1. orthorhombic Na2SeO4 (Fddd): PBE mass per unit volume 3.060 g/cm^3, average nearest-neighbor distance 1.875 Å, unit-cell edge length a 6.200 Å, unit-cell parameter b 10.35 Å, unit cell dimension c 12.78 Å, average nearest-neighbor distance around Se (CN = 4) 1.678 Å [expt.: density = 3.213 g/cm³ (orthorhombic), a = 6.099, b = 10.163, c = 12.59 Å (diffraction, on the paper's own axes)]
2. tetragonal ordered Al0.5Ga0.5Sb (P-4m2): PBE mass per unit volume 4.689 g/cm^3, average nearest-neighbor distance 2.694 Å, average nearest-neighbor distance around Al (CN = 4) 2.695 Å, average nearest-neighbor distance around Ga (CN = 4) 2.694 Å
3. triclinic Cu2In2STe2Se (P1): PBE mass per unit volume 5.535 g/cm^3, average nearest-neighbor distance 2.468 Å, unit-cell edge length a 5.999 Å, unit-cell parameter b 6.003 Å, unit cell dimension c 7.358 Å, average nearest-neighbor distance around Se (CN = 4) 2.570 Å
4. cubic Rb2MgZnH6 (rubidium magnesium zinc hydride) (Fm-3m): PBEsol mass per unit volume 3.512 g/cm^3, average nearest-neighbor distance 2.105 Å, unit-cell edge length a 7.960 Å, average nearest-neighbor distance around Mg (CN = 6) 2.074 Å, average nearest-neighbor distance around Zn (CN = 6) 1.906 Å
5. monoclinic Zr3CN2 (P21/m): r2SCAN mass per unit volume 6.990 g/cm^3, average nearest-neighbor distance 2.293 Å, unit-cell edge length a 5.679 Å, unit-cell parameter b 3.275 Å, unit cell dimension c 8.014 Å, angle β between the conventional lattice vectors a and c 90.03 deg
6. trigonal La2Pd2Pt2Ga3Al3 (P-3m1): PBEsol mass per unit volume 8.954 g/cm^3, average nearest-neighbor distance 2.694 Å, unit-cell edge length a 5.448 Å, unit cell dimension c 8.449 Å, average nearest-neighbor distance around Pd (CN = 6) 2.634 Å, average nearest-neighbor distance around Pt (CN = 6) 2.634 Å
7. LaPrZn6Si4 (P6/mmm): PBEsol mass per unit volume 6.287 g/cm^3, average nearest-neighbor distance 2.648 Å, unit-cell edge length a 5.460 Å, unit cell dimension c 8.026 Å, average nearest-neighbor distance around La (CN = 18) 3.314 Å, average nearest-neighbor distance around Pr (CN = 18) 3.305 Å
8. cubic ordered Al0.25In0.75Sb (P-43m): LDA mass per unit volume 5.601 g/cm^3, average nearest-neighbor distance 2.702 Å, unit-cell edge length a 6.337 Å, average nearest-neighbor distance around In (CN = 4) 2.774 Å, average nearest-neighbor distance around Al (CN = 4) 2.658 Å
9. monoclinic TaWCN (Cm): PBEsol mass per unit volume 15.42 g/cm^3, average nearest-neighbor distance 2.185 Å, unit-cell edge length a 5.843 Å, unit-cell parameter b 5.694 Å, unit cell dimension c 5.839 Å, angle β between the conventional lattice vectors a and c 119.9 deg
10. monoclinic ZnCdSe2O6 (P21/c): PBEsol mass per unit volume 5.809 g/cm^3, average nearest-neighbor distance 1.824 Å, unit-cell edge length a 5.152 Å, unit-cell parameter b 6.093 Å, unit cell dimension c 9.369 Å, angle β between the conventional lattice vectors a and c 122.9 deg
11. monoclinic Mg5Zn3S6SeTe (Cm): PBEsol mass per unit volume 3.268 g/cm^3, average nearest-neighbor distance 2.400 Å, unit-cell edge length a 27.00 Å, unit-cell parameter b 3.998 Å, unit cell dimension c 6.975 Å, angle β between the conventional lattice vectors a and c 104.7 deg
12. Cs3RbH4 (Pm-3m): PBEsol mass per unit volume 3.425 g/cm^3, average nearest-neighbor distance 3.093 Å, unit-cell edge length a 6.186 Å, average nearest-neighbor distance around Rb (CN = 6) 3.093 Å, average nearest-neighbor distance around Cs (CN = 6) 3.093 Å
13. rhombohedral ScInAlGaO6 (R3): PBEsol mass per unit volume 5.609 g/cm^3, average nearest-neighbor distance 1.948 Å, unit-cell edge length a 5.167 Å, unit cell dimension c 13.54 Å, average nearest-neighbor distance around Al (CN = 6) 1.940 Å, average nearest-neighbor distance around Ga (CN = 6) 2.016 Å
14. tetragonal Sn2ZrTiO6 (tin zirconium titanium oxide) (I4mm): PBEsol mass per unit volume 5.838 g/cm^3, average nearest-neighbor distance 2.001 Å, unit-cell edge length a 5.561 Å, unit cell dimension c 8.691 Å, average nearest-neighbor distance around Sn (CN = 8) 2.626 Å
15. trigonal KTlTiF6 (potassium thallium titanium fluoride) (P3m1): r2SCAN mass per unit volume 4.862 g/cm^3, average nearest-neighbor distance 2.096 Å, unit-cell edge length a 5.830 Å, unit cell dimension c 4.702 Å, average nearest-neighbor distance around K (CN = 12) 2.953 Å, average nearest-neighbor distance around Tl (CN = 12) 2.959 Å
16. monoclinic AgPtAu intermetallic (C2/c): r2SCAN mass per unit volume 16.69 g/cm^3, average nearest-neighbor distance 2.814 Å, unit-cell edge length a 4.987 Å, unit-cell parameter b 8.628 Å, unit cell dimension c 4.941 Å, angle β between the conventional lattice vectors a and c 110.6 deg